{"formula": "anti-NiAs-type NbN", "case": "+1.6% biaxial strain in the (0001) plane", "xc": "r2SCAN", "atomic volume [Å^3/atom]": 10.9, "observed": "unstrained NbN (P63/mmc): volume = 10.55 Å³/atom (diffraction)"}
{"formula": "MnFePtNi9", "sg": "P4mm, no. 99", "xc": "PET-OMat-S (machine-learned potential)", "atomic volume [Å^3/atom]": 11.5}
{"formula": "fluorite TiO2", "sg": "Fm-3m", "xc": "PBE", "atomic volume [Å^3/atom]": 9.4, "observed": "TiO2 (P42/mnm): volume = 10.41 Å³/atom (diffraction)"}
{"formula": "MoNbN2", "sg": "I41/amd, no. 141", "xc": "MACE-MPA-0 (machine-learned potential)", "atomic volume [Å^3/atom]": 10.8}
{"formula": "TaVO5", "sg": "I4mm, no. 107", "xc": "PBE", "atomic volume [Å^3/atom]": 17.2, "observed": "TaVO5 (Pnma): volume = 16.19 Å³/atom (diffraction)"}
{"formula": "ZrSe2", "sg": "Fm-3m, no. 225", "xc": "vdW-DF-cx", "atomic volume [Å^3/atom]": 23.7}
{"formula": "MgNiO2", "sg": "R-3m, no. 166", "case": "-2.4% biaxial strain in the (0001) plane", "xc": "rigid-ion Morse (force field)", "atomic volume [Å^3/atom]": 9.1}
{"formula": "BaAs2", "sg": "P6/mmm", "xc": "PBE+D3", "atomic volume [Å^3/atom]": 28.3, "observed": "BaAs2 (Pc): volume = 28.99 Å³/atom (diffraction)"}